Relaxed structures from a DFT study of Be on Ge's site in GeO2 (P3121)

They can include metastable forms and reference structures, such as a clean host or a free molecule. Learned potentials proposed many of the starting structures, and made any amorphous part.

A periodic cell (BeGe53O108, charge +3, atomic moments summing to 0.8 μB), relaxed in r2SCAN with forces of up to 0.15 eV/Å left:
162
Lattice="7.4813 -4.3193 -11.3487 0 8.6387 -11.3487 7.4813 4.3193 11.3487" pbc="T T T"
O 7.926 2.48 -17.488
Ge 6.22 2.404 -17.001
O 5.651 3.984 -16.559
O 8.572 5.599 -15.639
O 3.664 5.721 -15.609
O 6.206 1.357 -15.545
Ge 9.664 4.32 -15.153
Ge 7.199 0.004 -15.132
Ge 4.663 4.36 -15.128
O 8.674 2.907 -14.673
O 11.14 7.246 -14.653
O 6.178 7.297 -14.672
O 5.765 4.646 -13.782
O 10.698 4.628 -13.757
O 8.31 0.29 -13.652
Ge 6.446 6.2 -13.315
Ge 11.355 6.192 -13.251
Ge 8.887 2.041 -13.175
O 5.508 1.672 -12.783
O 8.128 5.981 -12.834
O 3.059 6.195 -12.808
Ge 8.759 -1.034 -12.251
O 7.964 2.623 -11.824
O 5.681 6.775 -11.837
O 10.567 6.896 -11.836
Ge 6.273 2.369 -11.355
Ge 3.973 6.719 -11.405
Ge 8.886 6.659 -11.392
Ge 11.37 2.388 -11.295
Ge 13.811 6.697 -11.337
O 10.667 3.946 -10.883
O 5.701 3.951 -10.881
O 8.28 8.246 -10.884
O 13.206 8.28 -10.855
O 8.318 -0.186 -10.823
O 3.833 8.343 -10.723
O 1.762 8.47 -10.094
O 6.083 1.287 -9.972
O 8.617 5.64 -9.976
O 3.618 5.656 -10.03
O 11.136 1.347 -9.896
O 13.724 5.725 -9.855
Ge 7.191 0.022 -9.461
Ge 4.647 4.332 -9.52
Ge 9.65 4.3 -9.474
Be 4.701 8.644 -9.455
Ge 7.365 8.641 -9.459
Ge 12.182 8.641 -9.456
O 6.257 -1.41 -9.063
O 1.731 9.078 -9.071
O 3.653 2.977 -9.014
O 8.627 2.959 -8.983
O 11.148 7.297 -8.984
O 6.048 7.51 -8.95
O 3.804 8.945 -8.222
O 8.186 0.36 -8.053
O 10.651 4.666 -8.069
O 5.647 4.761 -8.124
O 13.2 9.001 -8.054
O 8.28 9.035 -8.034
Ge 6.333 -2.376 -7.576
Ge 3.888 1.933 -7.616
Ge 8.859 1.917 -7.573
Ge 11.278 6.232 -7.583
Ge 6.267 6.303 -7.6
O 7.955 6.131 -7.171
O 8.01 -2.608 -7.094
O 5.548 1.725 -7.099
O 10.532 1.674 -7.076
O 12.927 5.932 -7.011
O 2.973 5.718 -6.787
Ge 1.278 5.364 -6.669
O 5.535 -1.618 -6.194
O 8.059 2.609 -6.158
O 3.02 2.683 -6.248
O 10.461 6.936 -6.189
O 5.461 7.008 -6.207
O 10.543 -1.877 -6.106
O 12.99 2.652 -6.129
Ge 8.836 -1.965 -5.68
Ge 3.873 -1.867 -5.666
Ge 1.404 2.286 -5.736
Ge 6.381 2.395 -5.688
Ge 11.305 2.386 -5.653
Ge 8.784 6.715 -5.709
Ge 3.866 6.681 -5.577
O 0.828 4.037 -5.265
O 8.28 -0.376 -5.177
O 3.211 -0.306 -5.16
O 10.66 3.943 -5.164
O 5.782 3.994 -5.228
O 3.117 8.227 -5.241
O 8.179 8.283 -5.198
O 6.174 1.324 -4.298
O 8.573 5.625 -4.336
O 11.132 1.325 -4.248
O 1.192 1.418 -4.24
O 6.175 9.984 -4.242
O 3.776 5.702 -4.115
Ge 2.18 0.004 -3.763
Ge 7.223 -0.005 -3.808
Ge 12.144 -0.035 -3.787
Ge 4.829 4.321 -3.784
Ge 9.622 4.322 -3.783
Ge 7.221 8.647 -3.762
O 3.772 2.946 -3.454
O 13.691 2.966 -3.37
O 6.174 7.318 -3.269
O 11.13 7.322 -3.315
O 8.569 11.685 -3.27
O 8.571 3.02 -3.23
O 13.134 0.341 -2.357
O 8.182 0.359 -2.372
O 10.664 4.7 -2.405
O 8.28 9.016 -2.393
O 3.119 0.417 -2.329
O 5.778 4.651 -2.338
Ge 3.865 1.964 -1.994
Ge 8.784 1.928 -1.858
Ge 13.7 1.921 -1.913
Ge 6.379 6.248 -1.878
Ge 11.304 6.258 -1.913
Ge 8.833 10.604 -1.886
O 5.462 1.643 -1.365
O 10.46 1.706 -1.376
O 0.442 1.846 -1.421
O 8.056 6.028 -1.403
O 5.538 10.267 -1.378
O 3.019 5.957 -1.314
O 2.971 2.921 -0.781
O 12.925 2.717 -0.558
O 5.548 6.918 -0.466
O 10.53 6.968 -0.49
O 8.01 11.239 -0.465
O 7.954 2.509 -0.395
Ge 6.265 2.342 0.033
Ge 11.277 2.413 0.016
Ge 8.857 6.724 0.008
O 10.646 3.977 0.502
O 8.182 8.282 0.485
O 5.643 3.882 0.56
O 6.048 1.132 1.382
O 11.153 1.349 1.417
O 8.629 5.687 1.422
Ge 9.649 4.342 1.91
Ge 7.187 8.62 1.893
Ge 4.647 4.311 1.961
O 8.615 3.004 2.413
O 6.083 7.355 2.408
O 3.615 2.993 2.472
O 5.709 4.69 3.316
O 10.671 4.694 3.316
O 8.315 8.835 3.253
Ge 3.967 1.909 3.834
Ge 8.882 1.983 3.828
Ge 6.274 6.273 3.791
O 10.562 1.744 4.272
O 5.676 1.859 4.271
O 7.966 6.024 4.259
O 8.122 2.66 5.27
Ge 6.438 2.44 5.746
O 5.762 3.995 6.217

A periodic cell (BeGe23O48, charge +3, atomic moments summing to 0.9 μB), relaxed in r2SCAN with forces of up to 0.96 eV/Å left:
72
Lattice="-4.9875 -8.6387 0 -9.9751 0 0 0 0 -11.3487" pbc="T T T"
Ge -8.649 -6.221 -11.341
Ge -11.087 -1.931 -11.312
O -9.328 -4.664 -10.896
O -1.742 -0.349 -10.857
O -4.056 -4.474 -10.819
O -6.721 -0.326 -10.828
O -6.313 -2.959 -9.961
O -8.809 -7.282 -9.937
O -11.239 -2.922 -9.852
Be -12.042 -8.587 -9.46
Ge -7.758 -8.615 -9.464
Ge -5.243 -4.289 -9.513
Ge -10.268 -4.33 -9.444
O -13.876 -8.599 -9.268
O -6.158 -5.741 -9.135
O -11.299 -5.677 -8.974
O -3.831 -1.305 -8.998
O -9.389 -1.046 -8.962
O -11.601 -8.3 -8.093
O -6.746 -8.247 -8.055
O -9.089 -4.086 -8.136
O -4.338 -3.935 -8.044
Ge -11.068 -6.705 -7.556
Ge -6.057 -6.677 -7.638
Ge -3.67 -2.374 -7.6
O -9.387 -6.942 -7.086
O -4.397 -6.9 -7.105
O -2.007 -2.647 -7.084
O -6.965 -2.891 -6.753
Ge -8.661 -3.271 -6.68
O -6.896 -5.915 -6.266
O -11.887 -6.015 -6.168
O -9.51 -1.837 -6.158
O -4.458 -1.637 -6.198
Ge -8.51 -6.307 -5.72
Ge -13.566 -6.24 -5.682
Ge -1.243 -1.909 -5.688
Ge -6.053 -1.941 -5.556
O -9.112 -4.571 -5.35
O -6.769 -0.382 -5.185
O -1.779 -0.311 -5.211
O -4.163 -4.659 -5.122
O -13.779 -7.275 -4.268
O -11.336 -2.991 -4.287
O -8.723 -7.212 -4.237
O -6.107 -2.902 -4.06
Ge -12.76 -8.626 -3.784
Ge -7.746 -8.62 -3.782
Ge -5.22 -4.373 -3.757
Ge -10.209 -4.243 -3.839
O -11.073 -5.73 -3.544
O -6.325 -5.644 -3.309
O -3.77 -1.369 -3.344
O -8.798 -1.333 -3.296
O -9.164 -3.956 -2.467
O -6.763 -8.298 -2.353
O -11.744 -8.233 -2.393
O -4.146 -4.029 -2.238
Ge -11.028 -6.672 -2.036
Ge -6.21 -6.702 -1.887
Ge -8.593 -2.381 -1.889
Ge -3.576 -2.284 -1.861
O -9.436 -6.978 -1.384
O -4.509 -6.776 -1.398
O -6.916 -2.608 -1.403
O -1.948 -2.661 -1.347
O -11.934 -5.696 -0.855
Ge -3.66 -5.333 -0.912
O -6.994 -5.931 -0.518
O -9.413 -1.737 -0.466
O -4.446 -1.63 -0.5
Ge -6.122 -1.889 -0.01

A periodic cell (BeGe53O108, charge +3, atomic moments summing to 0.8 μB), relaxed in r2SCAN with forces of up to 0.17 eV/Å left:
162
Lattice="7.4813 -4.3193 -11.3487 0 8.6387 -11.3487 7.4813 4.3193 11.3487" pbc="T T T"
O 7.965 2.46 -17.48
Ge 6.262 2.404 -16.976
O 5.727 3.992 -16.516
O 8.604 5.581 -15.672
O 3.692 5.735 -15.642
O 6.25 1.346 -15.53
Ge 9.693 4.298 -15.18
Ge 7.243 -0.012 -15.139
Ge 4.687 4.385 -15.125
O 8.723 2.865 -14.716
O 6.174 7.336 -14.681
O 11.154 7.227 -14.648
O 8.348 0.28 -13.664
O 10.655 4.623 -13.738
O 5.725 4.717 -13.739
Ge 6.388 6.282 -13.281
Ge 8.913 2.04 -13.19
Ge 11.33 6.179 -13.234
O 5.549 1.715 -12.782
O 8.054 6.026 -12.781
O 3.045 6.096 -12.787
Ge 8.801 -1.043 -12.272
O 7.99 2.697 -11.873
O 5.583 6.958 -11.857
O 10.541 6.906 -11.836
Ge 6.311 2.438 -11.365
Ge 8.86 6.704 -11.358
Ge 3.894 6.763 -11.397
Ge 13.802 6.643 -11.331
O 8.322 -0.135 -10.889
O 10.728 3.929 -10.878
O 5.718 4.016 -10.894
O 13.207 8.232 -10.85
O 3.32 8.332 -10.861
O 8.252 8.282 -10.868
O 6.139 1.355 -9.977
O 8.657 5.634 -9.967
O 3.681 5.74 -9.965
O 11.161 1.301 -9.899
O 13.709 5.651 -9.858
Ge 7.225 0.057 -9.501
Ge 9.707 4.309 -9.481
Ge 4.7 4.381 -9.499
Ge 7.248 8.647 -9.462
Ge 12.185 8.64 -9.464
Be 3.043 8.682 -9.478
O 1.133 8.668 -9.34
O 6.297 -1.383 -9.112
O 3.679 3.025 -9.037
O 8.687 2.955 -9.01
O 6.188 7.32 -8.989
O 11.166 7.297 -8.966
O 0.624 7.616 -8.993
O 8.23 0.362 -8.091
O 5.705 4.703 -8.083
O 10.711 4.663 -8.073
O 3.399 8.952 -8.086
O 8.253 9.002 -8.054
O 13.208 9.036 -8.073
Ge 3.918 1.966 -7.652
Ge 6.351 -2.337 -7.615
Ge 8.897 1.919 -7.595
Ge 11.317 6.232 -7.568
Ge 6.378 6.25 -7.593
O 8.023 -2.607 -7.123
O 5.569 1.735 -7.111
O 10.559 1.661 -7.075
O 8.038 6.003 -7.08
O 12.967 5.946 -6.993
O 2.988 5.744 -6.829
Ge 1.308 5.333 -6.656
O 3.027 2.707 -6.29
O 5.531 -1.583 -6.245
O 8.086 2.622 -6.193
O 10.521 6.949 -6.168
O 5.522 6.976 -6.225
O 10.539 -1.784 -6.134
O 13.033 2.604 -6.144
Ge 8.839 -1.96 -5.699
Ge 3.872 -1.862 -5.711
Ge 1.438 2.256 -5.741
Ge 6.41 2.419 -5.714
Ge 11.347 2.368 -5.661
Ge 8.849 6.708 -5.676
Ge 3.918 6.672 -5.614
O 0.863 4.015 -5.273
O 8.259 -0.378 -5.202
O 3.186 -0.312 -5.203
O 10.742 3.946 -5.179
O 5.808 4.01 -5.242
O 3.203 8.231 -5.235
O 8.212 8.273 -5.189
O 11.175 1.313 -4.25
O 6.207 1.365 -4.308
O 8.669 5.652 -4.272
O 1.259 1.437 -4.212
O 3.784 5.682 -4.158
O 6.178 9.947 -4.243
Ge 12.167 -0.066 -3.797
Ge 2.229 0.001 -3.755
Ge 7.233 0.02 -3.819
Ge 4.848 4.322 -3.797
Ge 9.714 4.321 -3.79
Ge 7.229 8.615 -3.763
O 3.801 2.946 -3.441
O 13.752 2.933 -3.4
O 8.669 2.99 -3.307
O 6.204 7.269 -3.277
O 11.171 7.328 -3.326
O 8.607 11.69 -3.256
O 13.192 0.31 -2.39
O 3.226 0.394 -2.36
O 8.223 0.364 -2.399
O 10.743 4.694 -2.402
O 8.258 9.008 -2.382
O 5.798 4.632 -2.347
Ge 3.936 1.956 -1.986
Ge 8.851 1.931 -1.905
Ge 13.75 1.893 -1.939
Ge 6.41 6.219 -1.869
Ge 11.346 6.272 -1.916
Ge 8.829 10.591 -1.878
O 5.533 1.654 -1.357
O 10.52 1.684 -1.409
O 0.485 1.828 -1.42
O 8.085 6.008 -1.391
O 5.511 10.225 -1.366
O 3.031 5.932 -1.304
O 3.005 2.886 -0.771
O 12.966 2.707 -0.599
O 8.039 2.636 -0.501
O 5.567 6.907 -0.476
O 10.555 6.979 -0.503
O 8 11.223 -0.454
Ge 6.379 2.392 0.009
Ge 11.32 2.412 -0.017
Ge 8.892 6.716 0.012
Ge 3.914 6.675 0.059
O 5.701 3.94 0.492
O 10.704 3.978 0.483
O 8.213 8.268 0.503
O 6.19 1.333 1.412
O 11.181 1.356 1.39
O 8.686 5.684 1.43
Ge 4.7 4.264 1.91
Ge 9.707 4.329 1.897
Ge 7.196 8.562 1.906
O 3.679 2.909 2.387
O 8.658 3.006 2.392
O 6.128 7.256 2.394
O 5.711 4.612 3.317
O 10.739 4.71 3.286
O 8.291 8.788 3.29
Ge 3.924 1.897 3.822
Ge 8.868 1.938 3.783
Ge 6.308 6.188 3.791
O 10.551 1.727 4.248
O 5.612 1.704 4.281
O 7.989 5.926 4.291
O 8.076 2.621 5.213
Ge 6.409 2.369 5.715
O 5.74 3.931 6.176

A periodic cell (BeGe23O48, charge +3, atomic moments summing to 0.8 μB), relaxed in r2SCAN with forces of up to 1.05 eV/Å left:
72
Lattice="-4.9875 -8.6387 0 -9.9751 0 0 0 0 -11.3487" pbc="T T T"
Ge -8.667 -6.226 -11.342
Ge -11.065 -1.906 -11.324
O -9.331 -4.663 -10.893
O -6.642 -0.317 -10.897
O -1.746 -0.335 -10.865
O -4.055 -4.498 -10.816
O -8.854 -7.307 -9.95
O -6.306 -2.958 -9.981
O -11.192 -2.87 -9.84
Be -11.603 -8.551 -9.523
Ge -7.764 -8.613 -9.472
Ge -5.25 -4.29 -9.52
Ge -10.26 -4.308 -9.44
O -8.786 -0.02 -9.181
O -6.18 -5.731 -9.128
O -11.314 -5.642 -8.974
O -3.856 -1.29 -8.997
O -9.293 -1.072 -8.851
O -11.577 -8.263 -8.091
O -6.765 -8.241 -8.058
O -9.093 -4.096 -8.116
O -4.344 -3.931 -8.052
Ge -6.072 -6.675 -7.64
Ge -3.681 -2.37 -7.604
Ge -11.099 -6.644 -7.537
O -9.413 -6.906 -7.085
O -4.411 -6.897 -7.105
O -2.013 -2.634 -7.1
Ge -8.657 -3.273 -6.668
O -6.961 -2.898 -6.741
O -6.906 -5.924 -6.257
O -11.919 -5.97 -6.151
O -9.513 -1.838 -6.16
O -4.463 -1.632 -6.2
Ge -8.521 -6.305 -5.708
Ge -3.621 -6.231 -5.675
Ge -1.248 -1.908 -5.697
Ge -6.053 -1.938 -5.546
O -9.115 -4.567 -5.338
O -6.774 -0.377 -5.198
O -1.777 -0.309 -5.216
O -4.204 -4.654 -5.121
O -13.792 -7.274 -4.268
O -11.35 -2.997 -4.3
O -8.742 -7.231 -4.242
O -6.109 -2.889 -4.045
Ge -12.767 -8.627 -3.798
Ge -7.748 -8.63 -3.788
Ge -10.223 -4.242 -3.832
Ge -5.238 -4.371 -3.739
O -11.081 -5.733 -3.546
O -3.755 -1.392 -3.354
O -6.349 -5.635 -3.289
O -8.798 -1.342 -3.317
O -9.187 -3.95 -2.457
O -6.773 -8.303 -2.356
O -11.746 -8.244 -2.411
O -4.129 -4.053 -2.242
Ge -11.035 -6.686 -2.044
Ge -6.226 -6.708 -1.878
Ge -8.591 -2.377 -1.9
Ge -3.546 -2.312 -1.875
O -9.439 -6.974 -1.396
O -4.522 -6.789 -1.403
O -6.919 -2.642 -1.422
O -1.916 -2.668 -1.349
O -11.938 -5.718 -0.855
Ge -3.663 -5.357 -0.907
O -7.003 -5.954 -0.496
O -9.395 -1.703 -0.48
O -4.424 -1.682 -0.514
Ge -6.115 -1.907 -0.047

A periodic cell (BeGe23O48, charge +4), relaxed in HSE06 with forces of up to 0.57 eV/Å left:
72
Lattice="-4.9875 -8.6387 0 -9.9751 0 0 0 0 -11.3487" pbc="T T T"
Ge -8.842 -6.325 -11.346
Ge -11.072 -1.954 -11.319
O -1.797 -0.419 -10.856
O -9.415 -4.803 -10.797
O -4.144 -4.56 -10.798
O -6.348 -0.45 -10.637
O -6.402 -3.114 -10.071
O -9.026 -7.565 -10.007
O -11.194 -2.878 -9.853
O -7.608 -0.525 -9.782
Be -10.195 -8.637 -9.457
Ge -7.673 -8.636 -9.457
Ge -5.312 -4.353 -9.52
Ge -10.294 -4.28 -9.393
O -12.582 -8.064 -9.173
O -6.216 -5.753 -9.06
O -4.038 -1.07 -8.907
O -11.386 -5.516 -8.84
O -11.344 -8.18 -8.29
O -6.786 -8.216 -8.059
O -9.124 -4.079 -8.115
O -4.431 -3.832 -8.118
Ge -6.088 -6.679 -7.596
Ge -3.854 -2.312 -7.569
Ge -11.114 -6.538 -7.481
O -2.186 -2.478 -7.151
O -4.454 -6.88 -7.086
O -9.476 -6.873 -7.036
Ge -8.737 -3.275 -6.661
O -7.061 -2.935 -6.645
O -6.949 -5.993 -6.232
O -9.637 -1.885 -6.204
O -4.651 -1.6 -6.216
O -12.013 -6.092 -6.104
Ge -8.55 -6.317 -5.684
Ge -1.339 -1.927 -5.73
Ge -3.708 -6.272 -5.639
Ge -6.177 -1.962 -5.485
O -9.158 -4.591 -5.334
O -6.906 -0.433 -5.153
O -1.839 -0.367 -5.188
O -4.291 -4.727 -5.068
O -11.428 -3.083 -4.409
O -13.897 -7.314 -4.272
O -8.748 -7.258 -4.256
O -6.094 -2.893 -4.008
Ge -10.286 -4.248 -3.858
Ge -12.882 -8.637 -3.785
Ge -2.789 0.001 -3.782
Ge -5.297 -4.387 -3.706
O -11.077 -5.745 -3.558
O -3.76 -1.379 -3.307
O -8.9 -1.329 -3.302
O -6.437 -5.555 -3.154
O -9.281 -3.909 -2.495
O -6.822 -8.272 -2.379
O -11.903 -8.198 -2.412
O -4.169 -4.045 -2.23
Ge -11.166 -6.673 -2.08
Ge -8.692 -2.364 -1.929
Ge -3.56 -2.321 -1.879
Ge -6.323 -6.711 -1.834
O -7.023 -2.548 -1.461
O -4.647 -6.755 -1.358
O -9.64 -7.038 -1.348
O -1.958 -2.643 -1.332
O -12.049 -5.699 -0.92
Ge -3.751 -5.362 -0.903
O -4.485 -1.769 -0.525
O -9.439 -1.75 -0.485
O -7.174 -6.164 -0.414
Ge -6.126 -2.098 -0.085

A periodic cell (BeGe23O48, charge +3, net moment 1 μB), relaxed in HSE06 with forces of up to 0.49 eV/Å left:
72
Lattice="-4.9875 -8.6387 0 -9.9751 0 0 0 0 -11.3487" pbc="T T T"
Ge -8.814 -6.323 -11.317
Ge -11.094 -1.983 -11.33
O -9.422 -4.808 -10.786
O -1.752 -0.427 -10.83
O -4.14 -4.682 -10.747
O -6.244 -0.367 -10.678
O -6.392 -3.095 -10.096
O -8.263 -0.173 -10.064
O -8.985 -7.536 -9.991
O -11.262 -2.939 -9.89
Be -10.336 -8.637 -9.453
Ge -5.336 -4.328 -9.52
Ge -2.696 -0.001 -9.454
Ge -10.329 -4.314 -9.383
O -13.281 -8.226 -9.092
O -6.263 -5.707 -9.019
O -3.994 -1.109 -8.922
O -11.384 -5.543 -8.801
O -11.248 -8.27 -8.255
O -9.126 -3.95 -8.166
O -6.749 -8.211 -8.074
O -4.429 -3.834 -8.119
Ge -6.106 -6.66 -7.573
Ge -3.822 -2.317 -7.592
Ge -11.081 -6.715 -7.541
O -4.458 -6.869 -7.099
O -9.387 -6.741 -7.084
O -2.157 -2.503 -7.138
Ge -8.739 -3.24 -6.671
O -7.057 -2.93 -6.657
O -6.906 -6.005 -6.159
O -9.63 -1.853 -6.175
O -4.594 -1.655 -6.191
O -11.947 -6.192 -6.134
Ge -13.611 -6.304 -5.674
Ge -8.542 -6.279 -5.674
Ge -1.339 -1.918 -5.718
Ge -6.137 -1.993 -5.495
O -9.134 -4.547 -5.317
O -1.865 -0.365 -5.18
O -4.216 -4.759 -5.075
O -6.854 -0.469 -5.125
O -11.399 -3.052 -4.379
O -13.864 -7.342 -4.303
O -8.778 -7.252 -4.264
O -6.076 -2.956 -4.036
Ge -7.813 -8.636 -3.78
Ge -10.242 -4.207 -3.832
Ge -7.854 -0.003 -3.779
Ge -5.251 -4.435 -3.734
O -11.067 -5.685 -3.528
O -3.79 -1.382 -3.297
O -8.871 -1.307 -3.256
O -6.407 -5.586 -3.176
O -9.21 -3.889 -2.485
O -6.854 -8.271 -2.378
O -11.848 -8.17 -2.429
O -4.143 -4.09 -2.246
Ge -11.126 -6.647 -2.068
Ge -3.551 -2.357 -1.89
Ge -8.626 -2.349 -1.886
Ge -6.327 -6.719 -1.837
O -9.583 -6.985 -1.37
O -4.643 -6.785 -1.372
O -1.917 -2.632 -1.4
O -6.963 -2.466 -1.423
O -12.046 -5.713 -0.902
Ge -3.751 -5.392 -0.893
O -4.401 -1.9 -0.479
O -9.445 -1.783 -0.457
O -7.149 -6.137 -0.419
Ge -6.093 -1.943 -0.022

A periodic cell (BeGe23O48, charge +2, net moment 2 μB), relaxed in HSE06 with forces of up to 0.28 eV/Å left:
72
Lattice="-4.9875 -8.6387 0 -9.9751 0 0 0 0 -11.3487" pbc="T T T"
Ge -8.657 -6.25 -11.334
Ge -11.089 -1.968 -11.29
O -9.313 -4.725 -10.844
O -4.062 -4.531 -10.812
O -6.749 -0.35 -10.837
O -1.737 -0.414 -10.824
O -8.754 -7.311 -9.965
O -6.283 -2.988 -10.019
O -11.197 -2.977 -9.872
Be -11.994 -8.588 -9.47
Ge -7.731 -8.617 -9.461
Ge -5.227 -4.26 -9.523
O -13.923 -8.548 -9.358
Ge -10.244 -4.356 -9.423
O -6.119 -5.69 -9.103
O -3.767 -1.288 -8.967
O -9.388 -0.949 -8.988
O -11.268 -5.647 -8.913
O -11.642 -8.28 -8.096
O -6.742 -8.184 -8.085
O -9.088 -4.038 -8.134
O -4.322 -3.881 -8.087
Ge -11.109 -6.758 -7.566
Ge -6.065 -6.644 -7.648
Ge -3.671 -2.352 -7.601
O -9.443 -6.925 -7.054
O -4.452 -6.871 -7.066
O -2.045 -2.623 -7.044
Ge -8.67 -3.285 -6.668
O -6.997 -2.918 -6.685
O -6.944 -5.932 -6.3
O -11.92 -6.045 -6.194
O -4.5 -1.67 -6.224
O -9.536 -1.897 -6.126
Ge -13.558 -6.264 -5.69
Ge -8.529 -6.326 -5.746
Ge -1.247 -1.949 -5.67
Ge -6.057 -1.961 -5.551
O -9.105 -4.592 -5.345
O -1.766 -0.38 -5.172
O -4.144 -4.717 -5.079
O -6.761 -0.441 -5.14
O -13.752 -7.316 -4.312
O -8.666 -7.238 -4.282
O -11.319 -3.045 -4.303
O -6.023 -2.904 -4.068
Ge -12.747 -8.629 -3.785
Ge -7.718 -8.621 -3.783
Ge -5.189 -4.372 -3.755
Ge -10.179 -4.248 -3.838
O -10.989 -5.732 -3.535
O -6.305 -5.595 -3.287
O -8.779 -1.29 -3.252
O -3.714 -1.346 -3.296
O -9.149 -3.897 -2.506
O -11.743 -8.179 -2.435
O -6.75 -8.237 -2.39
O -4.134 -4.011 -2.242
Ge -11.037 -6.655 -2.041
Ge -6.222 -6.667 -1.9
Ge -8.593 -2.353 -1.882
Ge -3.587 -2.268 -1.835
O -9.486 -6.95 -1.353
O -4.543 -6.717 -1.417
O -6.953 -2.576 -1.382
O -1.991 -2.644 -1.304
O -11.972 -5.675 -0.924
Ge -3.671 -5.318 -0.92
O -7.037 -5.969 -0.548
O -9.464 -1.768 -0.499
O -4.498 -1.661 -0.527
Ge -6.16 -1.858 -0.004

A periodic cell (BeGe23O48, charge +1, net moment 1 μB), relaxed in HSE06 with forces of up to 0.10 eV/Å left:
72
Lattice="-4.9875 -8.6387 0 -9.9751 0 0 0 0 -11.3487" pbc="T T T"
Ge -8.643 -6.247 -11.321
Ge -6.175 -1.823 -11.301
Ge -10.911 -1.844 -11.097
O -1.843 -0.366 -10.872
O -9.312 -4.725 -10.844
O -4.006 -4.532 -10.757
O -6.762 -0.344 -10.755
O -6.29 -3.034 -10.03
O -8.751 -7.269 -9.927
O -11.224 -3.036 -9.845
O -14.083 -8.533 -9.734
Be -12.47 -8.627 -9.484
Ge -7.749 -8.605 -9.454
Ge -5.218 -4.272 -9.514
O -9.517 -1.113 -9.534
Ge -10.253 -4.394 -9.414
O -6.099 -5.711 -9.105
O -3.768 -1.29 -8.953
O -11.28 -5.688 -8.932
O -11.889 -8.306 -8.135
O -6.775 -8.208 -8.058
O -9.075 -4.144 -8.119
O -4.345 -3.879 -8.059
Ge -6.078 -6.673 -7.656
Ge -11.216 -6.851 -7.62
Ge -3.671 -2.355 -7.594
O -9.557 -7.061 -7.049
O -4.498 -6.856 -6.998
O -2.061 -2.658 -7.01
Ge -8.668 -3.309 -6.698
O -6.995 -2.945 -6.645
O -7.034 -5.951 -6.364
O -11.943 -6.056 -6.225
O -9.536 -1.925 -6.156
O -4.497 -1.664 -6.22
Ge -8.609 -6.379 -5.808
Ge -13.562 -6.241 -5.661
Ge -1.235 -1.968 -5.663
Ge -6.056 -1.947 -5.55
O -9.14 -4.63 -5.377
O -6.736 -0.408 -5.159
O -1.749 -0.398 -5.163
O -4.092 -4.683 -5.019
O -13.736 -7.304 -4.284
O -8.658 -7.254 -4.307
O -11.277 -3.046 -4.28
O -5.968 -2.838 -4.042
Ge -12.719 -8.621 -3.793
Ge -7.684 -8.606 -3.768
Ge -10.148 -4.273 -3.848
Ge -5.108 -4.282 -3.683
O -10.98 -5.741 -3.521
O -8.702 -1.337 -3.319
O -6.247 -5.497 -3.246
O -3.627 -1.326 -3.191
O -9.074 -3.929 -2.549
O -11.724 -8.181 -2.432
O -6.676 -8.165 -2.428
O -4.046 -3.949 -2.179
Ge -11.014 -6.663 -2.023
Ge -6.18 -6.605 -1.89
Ge -8.531 -2.377 -1.922
Ge -3.465 -2.193 -1.685
O -9.455 -6.956 -1.351
O -4.504 -6.656 -1.408
O -6.906 -2.574 -1.37
O -1.896 -2.571 -1.132
O -11.927 -5.672 -0.905
Ge -3.618 -5.275 -0.885
O -9.414 -1.721 -0.607
O -7.026 -5.949 -0.538
O -4.504 -1.617 -0.466

A periodic cell (BeGe23O48, net moment 2 μB), relaxed in HSE06 with forces of up to 0.15 eV/Å left:
72
Lattice="-4.9875 -8.6387 0 -9.9751 0 0 0 0 -11.3487" pbc="T T T"
Ge -8.613 -6.252 -11.337
Ge -1.142 -1.928 -11.347
Ge -6.111 -1.883 -11.245
O -4.205 -4.755 -10.776
O -9.224 -4.713 -10.826
O -1.747 -0.387 -10.819
O -6.725 -0.353 -10.636
O -8.753 -7.329 -9.975
O -11.271 -3.011 -9.996
O -6.25 -3.04 -9.955
O -13.645 -7.401 -9.948
Ge -10.218 -4.282 -9.455
Ge -2.753 -0.002 -9.45
Ge -5.23 -4.327 -9.422
Be -7.775 -0.131 -9.435
O -11.255 -5.602 -8.983
O -8.715 -1.237 -8.991
O -6.235 -5.657 -8.945
O -3.763 -1.315 -8.93
O -11.714 -8.257 -8.337
O -6.759 -8.237 -8.071
O -9.255 -3.858 -8.081
O -4.228 -3.919 -8.063
Ge -11.101 -6.743 -7.68
Ge -8.615 -2.279 -7.651
Ge -6.139 -6.704 -7.552
Ge -3.617 -2.373 -7.549
O -9.471 -6.944 -7.104
O -6.999 -2.621 -7.056
O -4.498 -6.923 -7.043
O -1.982 -2.612 -7.028
O -11.953 -6.174 -6.267
O -7.002 -6.048 -6.193
O -9.453 -1.675 -6.223
O -4.49 -1.741 -6.185
Ge -13.584 -6.297 -5.689
Ge -8.653 -6.289 -5.707
Ge -6.139 -1.997 -5.691
Ge -11.074 -1.932 -5.686
O -9.249 -4.749 -5.178
O -6.719 -0.442 -5.166
O -1.767 -0.413 -5.158
O -4.165 -4.745 -5.134
O -13.708 -7.339 -4.298
O -8.782 -7.348 -4.326
O -6.246 -3.065 -4.313
O -11.19 -2.975 -4.29
Ge -10.18 -4.289 -3.784
Ge -5.188 -4.333 -3.781
Ge -7.698 -0.01 -3.796
Ge -2.765 -0.006 -3.793
O -6.172 -5.668 -3.263
O -11.221 -5.582 -3.262
O -8.722 -1.302 -3.265
O -3.796 -1.293 -3.245
O -11.711 -8.206 -2.416
O -6.769 -8.229 -2.41
O -9.164 -3.893 -2.419
O -4.26 -3.89 -2.372
Ge -11.08 -6.671 -1.917
Ge -6.128 -6.712 -1.875
Ge -8.599 -2.341 -1.873
Ge -3.653 -2.341 -1.86
O -9.455 -6.907 -1.368
O -2.006 -2.573 -1.368
O -4.513 -7.019 -1.27
O -6.966 -2.474 -1.3
O -11.955 -6.017 -0.55
O -6.976 -6.014 -0.526
O -9.49 -1.685 -0.537
O -4.476 -1.691 -0.465
Ge -13.572 -6.252 -0.02
